1. In$_{2}$TeSe in R3m: r²SCAN+rVV10 average volume per atom 32.6 A^3/atom
2. W$_{3}$MoSe$_{4}$Te$_{4}$ in Pmm2: PET-OMat-S+D3(BJ) (machine-learned potential) average volume per atom 22.5 A^3/atom
3. NaCl-type barium sulfide: SevenNet-0 (machine-learned potential) average volume per atom 33.7 A^3/atom [experiment: volume = 32.58 Å³/atom (diffraction)]
4. LaLuN$_{2}$ in P4/mmm: r²SCAN average volume per atom 16.1 A^3/atom
5. Li$_{2}$TaNbO$_{6}$ in R$\bar{3}$: GGA-PBEsol average volume per atom 10.5 A^3/atom
6. TaNbO$_{5}$ in Immm, under an applied pressure of 1.5 GPa: MACE-MPA-0 (machine-learned potential) average volume per atom 14.2 A^3/atom
7. Ni4B3 in Pnma, +1.6% biaxial strain in the (010) plane: PET-OMAD-S (machine-learned potential) average volume per atom 8.2 A^3/atom [experiment: unstrained Ni4B3 (Pnma): volume = 8.36 Å³/atom (diffraction)]
8. HfZrO4 in R-3m: PET-OMAD-S (machine-learned potential) average volume per atom 10.7 A^3/atom
9. Nb$_{4}$VN$_{5}$ in I4/mmm: r²SCAN average volume per atom 10.5 A^3/atom
10. CuTlSe2 in I-42d: PET-OMat-S (machine-learned potential) average volume per atom 26.6 A^3/atom [experiment: volume = 24.81 Å³/atom (diffraction)]
11. Mg$_{6}$S$_{4}$SeTe in P3m1: GGA-PBEsol average volume per atom 24.7 A^3/atom
12. MoSi2-type Au$_{2}$Al in I4/mmm, -2% axial strain in the [001] direction: GGA-PBEsol average volume per atom 16.1 A^3/atom
13. CaCu5-type ThNi$_{5}$, +1.5% (0001) biaxial strain: MACE-MPA-0 (machine-learned potential) average volume per atom 14.4 A^3/atom [experiment: unstrained ThNi5 (P6/mmm): volume = 13.96 Å³/atom (diffraction)]
14. cuprite (cuprous oxide), +0.8% (110) biaxial strain: rigid-ion Morse (force field) average volume per atom 13.0 A^3/atom [experiment: unstrained Cu2O (Pn-3m): volume = 12.96 Å³/atom (diffraction)]
15. W$_{2}$MoO$_{9}$ in Cmmm, +2% axial strain in the [010] direction: GGA-PBE average volume per atom 15.6 A^3/atom
16. ScAlN$_{2}$ in R$\bar{3}$m, -1% (10$\bar{1}$0) biaxial strain: GGA-PBEsol average volume per atom 9.6 A^3/atom
17. magnesium metagermanate in Cm, -0.5% axial strain in the [100] direction: PET-OMat-S+D3(BJ) (machine-learned potential) average volume per atom 10.9 A^3/atom [experiment: unstrained MgGeO3 (C2/c): volume = 10.88 Å³/atom (293 K, diffraction)]
18. In$_{4}$Te$_{2}$SeS in Fmm2, -1% (010) biaxial strain: PET-OMat-S (machine-learned potential) average volume per atom 30.7 A^3/atom
19. Sn2Si2CGe3 in Amm2, +0.5% uniaxial strain along [010]: SevenNet-l3i5 (machine-learned potential) (remark: doubtful: it relaxed to a cell whose proportions differ from the given one's by over 8%) average volume per atom 22.1 A^3/atom
20. 1T-titanium diselenide: PBE+D3(BJ) average volume per atom 20.5 A^3/atom [experiment: volume = 21.80 Å³/atom (diffraction)]
21. CoFe in P2$_{1}$/m: MEAM (force field) average volume per atom 11.4 A^3/atom [experiment: CoFe (Pm-3m): volume = 11.66 Å³/atom (diffraction)]
22. D023 ZrAl3 in I4/mmm, at 15 GPa: DFT-LDA average volume per atom 14.8 A^3/atom [experiment: ZrAl3 (I4/mmm) at ambient pressure: volume = 17.28 Å³/atom (diffraction)]
23. Ti$_{4}$N$_{4}$SO in Cm: GGA-PBE average volume per atom 17.2 A^3/atom
24. hcp tin in P6$_{3}$/mmc: DFT-LDA average volume per atom 25.7 A^3/atom [experiment: Sn (I41/amd): volume = 27.06 Å³/atom (298 K, diffraction)]
25. bismuth chloride in P6$_{3}$/m: PET-MAD-S 1.6 (machine-learned potential) average volume per atom 25.9 A^3/atom [experiment: BiCl3 (Pna21): volume = 27.58 Å³/atom (diffraction)]
26. Na$_{2}$Co$_{5}$Ge$_{4}$O$_{14}$ in P$\bar{1}$: PBE+U average volume per atom 13.1 A^3/atom
27. SrPbTi$_{2}$O$_{6}$ in Fm$\bar{3}$m, +0.75% axial strain in the [111] direction: GGA-PBE average volume per atom 12.4 A^3/atom
28. In$_{2}$PN in P3m1: r²SCAN average volume per atom 20.4 A^3/atom
29. FeZn$_{3}$Ni$_{3}$Ge in P4mm: GGA-PBEsol average volume per atom 12.1 A^3/atom
30. Ba2TiSnO6 in Fm-3m, at 9 GPa: rigid-ion Morse (force field) average volume per atom 12.7 A^3/atom
31. fcc copper: GGA-PBE average volume per atom 12.1 A^3/atom [experiment: volume = 11.81 Å³/atom (diffraction)]
32. NbMoN$_{2}$ in P$\bar{6}$: PW91 average volume per atom 11.3 A^3/atom